Computed values

[r2SCAN+D3(BJ)] monoclinic WMo3S6Se2 (space group Cm), at 6 GPa: harmonic average of the effective mass of holes over crystal directions = 0.614 m_e
[DFT-r2SCAN] Sr2Mn2O5 (space group Pbam), -1.5% biaxial strain in the (010) plane (remark: not the ground state): atomic volume = 12.5 Å³/atom; vs measured: unstrained Sr2Mn2O5 (Pbam): volume = 12.58 Å³/atom (diffraction)